We ran DFT-LDA on a 2D slab of Ge2PtSe2Te2 [C2/m, no. 12] (1 layer thick) and found that its VBM depth below vacuum is 5.64 eV.
We ran DFT-LDA on a (101)-oriented ordered In0.5Ga0.5Te surface [I4/mcm, no. 140] (d_slab = 5.2 Å) and found that its VBM depth below vacuum is 4.72 eV.
When a (010)-oriented Mn2HfWO8 surface [Cmmm, no. 65] (d_slab = 3.5 Å) is calculated with HSEsol (remark: not the ground state), the VBM depth below vacuum is 8.18 eV.
When a (100)-oriented ordered SnS0.2Se0.8 surface [C2/m, no. 12] (d_slab = 6.0 Å) is calculated with DFT-LDA, the VBM depth below vacuum is 5.03 eV.
When the (010) surface of Sn5S6 [C2/m] (16.9 Å film) is calculated with optB86b-vdW, the VBM depth below vacuum is 5.02 eV.
We ran MS-B86bl on a (11-20)-oriented ordered Cs1.5Rb0.5NaAs surface [P3m1, no. 156] (d_slab = 8.1 Å) and found that its VBM depth below vacuum is 1.98 eV.
When a 2D slab of CaHI [P4/nmm, no. 129] (2-layer-thick film) is calculated with PBEsol+D3(BJ), the VBM depth below vacuum is 6.49 eV.
When a (001)-oriented NiSiO3 surface [C2/c, no. 15] (d_slab = 7.3 Å) is calculated with optB88-vdW (remark: doubtful: the cells may differ in a second way, such as a distortion that only some of them made, so their differences needn't come from the stated change), the VBM depth below vacuum is 6.06 eV.
We ran HISS on a 2D slab of ordered PtS0.25SeTe0.75 [Pm, no. 6] (1 layer thick) (remark: doubtful) and found that its VBM depth below vacuum is 5.26 eV.
When a 2D slab of HfPt4S2Se8 is calculated with rev-vdW-DF2, the VBM depth below vacuum is 5.47 eV.
We ran DFT-LDA on a neutral V_Zn center in a sheet of ZnBr2 (36-atom host supercell) and found that its VBM depth below vacuum is 6.50 eV.
When the (110) surface of ZrNH [F-43m] (5.3 Å film) is calculated with HISS, the VBM depth below vacuum is 5.41 eV.
When a (0001)-oriented δ-phase Y4Zr3O12 surface (d_slab = 8.8 Å) is calculated with vdW-DF3-opt1, the VBM depth below vacuum is 6.86 eV.
When a (001) film of MgCd4O5 (about 9 Å thick) is calculated with DFT-LDA, the VBM depth below vacuum is 5.29 eV.
When a (110)-oriented L-Mg2NF surface (d_slab = 8.9 Å) is calculated with r2SCAN meta-GGA, the VBM depth below vacuum is 4.17 eV.
When a (11-20)-oriented CaLaPTe surface [R3m, no. 160] (d_slab = 19.5 Å) is calculated with mBEEF, the VBM depth below vacuum is 4.28 eV.
We ran r2SCAN meta-GGA on the (001) surface of AlP [P42/mnm] (7.8 Å film) and found that its VBM depth below vacuum is 5.98 eV.
When a (11-20)-oriented RbGaPH surface [P3m1, no. 156] (d_slab = 7.9 Å) is calculated with r2SCAN+D3(BJ), the VBM depth below vacuum is 3.84 eV.
When a 2D slab of ordered Sn0.5Ge0.5Se2 [P2/m, no. 10] (1 layer thick) is calculated with DFT-LDA, the VBM depth below vacuum is 5.81 eV.
When a (101)-oriented rutile VO2 surface [P42/mnm, no. 136] (d_slab = 9.5 Å) is calculated with HSE06 hybrid DFT (remark: doubtful: the cells may be in different spin or electronic states, so their differences needn't come from the stated change), the VBM depth below vacuum is 5.81 eV.
We ran GGA-PBEsol on a (100)-oriented InMnF3 surface [C2/m, no. 12] (d_slab = 10.8 Å) (remark: not the ground state) and found that its VBM depth below vacuum is 4.21 eV.
When a 2D slab of WSTe [R3m, no. 160] (4-layer-thick film) is calculated with HISS (remark: doubtful), the VBM depth below vacuum is 3.99 eV.
When a (100)-oriented ordered CdSn0.5Ge0.5As2 surface [I-4, no. 82] (d_slab = 9.0 Å) is calculated with HSE06 hybrid DFT, the VBM depth below vacuum is 5.06 eV.
When ZrS2 (P-3m1) is measured, the ionisation energy is 6.9 eV (single crystal, (001) face, photoemission threshold). We ran DFT-LDA on a (001)-oriented ZrS2 surface [Fd-3m, no. 227] (d_slab = 10.3 Å) and found that its VBM depth below vacuum is 6.10 eV.